Calculated properties

Q: What does DFT-PBEsol give for In2Al3AsP4 [R3m, no. 160]?
A: The transverse elastic wave velocity in the polycrystal is 3.191 km s⁻¹ and the Debye temperature Θ_D from the average sound velocity is 373.5 K.

Q: What does DFT-r2SCAN give for ScNiO3 [Pnma, no. 62] (antiferromagnetic order between adjacent (010) planes)?
A: The net spin moment is 0.00 μB/atom.

Q: What does DFT-r2SCAN give for Ag3HfF7 [Cm, no. 8] (under uniaxial strain of +2.4% in the [100] direction)?
A: The cell volume per atom is 14.3 Å3/atom.

Task: estimate the DFT-PBEsol result for calcium nitride [P6_3/mmc, no. 194].
Answer: calculated band gap 0.67 eV
When Ca3N2 (α, anti-bixbyite, Ia-3) is measured, the band gap is 1.55 eV.

Q: What does DFT-r2SCAN give for Fe6Al2N [P4/mmm, no. 123]?
A: The net spin moment is 1.54 μB/atom.

Q: What does DFT-PBEsol give for dicalcium ruthenate [Cmce, no. 64]?
A: The density of electronic states g(E) within roughly 0.4 eV on either side of the Fermi level is 0.413 states/eV per atom, the spin polarisation in the vicinity of the Fermi level is -11.81 % and the max. atomic spin moment m_s is 0.816 μB.
Experiment gives Ca2RuO4 (S-Pbca (insulating)) an ordered moment of 1.3 μB (for Ru, neutron powder diffraction).

Task: estimate the r²SCAN+rVV10 result for PtNi2Te3Se3 [R3, no. 146].
Answer: ρ 8.166 g/cm³, avg. NN distance r_NN 2.490 Å, lattice parameter a 6.541 Å, lattice parameter c 15.35 Å and average distance from the Ni site to its 6 nearest neighbors 2.494 Å

Q: What does WC give for iridium diboride [Pmmn, no. 59] (under 15 GPa pressure)?
A: The density of electronic states g(E) within roughly 0.2 eV on either side of the Fermi level is 0.260 states/eV per atom.

Task: estimate the DFT-r2SCAN result for Pd2CuIn [Fm-3m].
Answer: density of electronic states g(E) within roughly 0.2 eV on either side of the Fermi level 0.386 states/eV per atom and average v_F 8.523 10⁵ m/s

Task: estimate the DFT-r2SCAN result for MnNi2 [C2/m, no. 12].
Answer: net spin moment 1.62 μB/atom

Q: What does DFT-PBEsol give for Sn4S3Te [Cmmm, no. 65] (under 6 GPa pressure)?
A: The cell volume per atom is 23.2 Å3/atom.

Task: estimate the rVV10 result for C10H12N2O8S2 [P-1, no. 2] (under 2 GPa pressure) (remark: without LO-TO splitting).
Answer: highest Γ-point phonon frequency 3211 cm⁻¹

Q: What does HLE17 give for Si3C4 [C2/m] (+3% shear strain between [100] and [010])?
A: The calculated band gap is 1.49 eV.

Task: estimate the PBEsol+DMFT result for Hf4Ru3Co [Pmmm].
Answer: largest long-lived d-shell local moment in the paramagnetic state 0.560 μB, maximum short-time (τ = 0) d-shell moment 1.510 μB and quasiparticle mass enhancement factor m*/m_b 1.512

Task: estimate the PET-MAD-S 1.6 (machine-learned potential) result for In3Ga3P5As [P3m1, no. 156].
Answer: cell volume per atom 23.4 Å3/atom

Q: What does rVV10 give for Pt2TaS6 [C2/m, no. 12] (lattice fixed to that of Zr2TaS6)?
A: The density of electronic states g(E) within roughly 0.2 eV on either side of the Fermi level is 0.593 states/eV per atom.

Task: estimate the MS1 result for Hf6CrSn2 [P-62m, no. 189].
Answer: density of electronic states g(E) within roughly 0.2 eV on either side of the Fermi level 0.820 states/eV per atom

Q: What does PET-MAD-S 1.6+D3(BJ) (machine-learned potential) give for BaSrAl2F10 [Imm2]?
A: The cell volume per atom is 14.7 Å3/atom.

Q: What does PBE+U give for ScV3CoO8 [Cc]?
A: The max. atomic spin moment m_s is 2.680 μB.

Task: estimate the DFT-PBEsol result for LiP3O8 [C2/m, no. 12].
Answer: lowest optical phonon frequency at Γ (imaginary shown as negative) -119.2 cm⁻¹, direction-averaged optical dielectric constant 2.640, optical absorption threshold at 10 per micron 6.511 eV, power reflection coefficient at 589 nm 6.630 %, optical constant n at 589 nm 1.694 and optical constant k at λ = 589 nm 0.000

Task: estimate the DFT-r2SCAN result for W6NiGa [Pm-3] (+2.4% biaxial strain in the (110) plane).
Answer: cell volume per atom 15.4 Å3/atom

Task: estimate the DFT-PBEsol result for Sc4TeS2 [Cmcm, no. 63] (+1.5% (010) biaxial strain, out-of-plane dimension fixed).
Answer: density of electronic states g(E) within roughly 0.4 eV on either side of the Fermi level 0.622 states/eV per atom, strain energy 5.228 meV per atom and mean in-plane stress (negative in compression) 2.846 GPa

Task: estimate the DFT-PBEsol result for NiCo2Sn2 [Pmma, no. 51] (lattice fixed to that of NiCo2Ge2).
Answer: net spin moment 0.06 μB/atom

Q: What does DFT-r2SCAN give for CsPuCO5 [P63/mmc]?
A: The bulk elastic modulus is 34 GPa.